Simulation summary

G0W0 from HSE06 gives AgCrSe$_2$ (space group R3m, #160) a spin-conserving E$_g$^dir (G0W0/HSE06) of 2.16 eV, a CBM exchange splitting (G0W0, HSE06 starting point) of 0.00 eV, a G0W0 quasiparticle band gap with an HSE06 starting point of 1.61 eV and a valence band edge spin splitting (HSE06+G0W0) of 0.00 eV. Measurements on AgCrSe2 (R3m) find a band gap of 0.5 eV (ordered layered phase, single crystal, optical conductivity from reflectivity).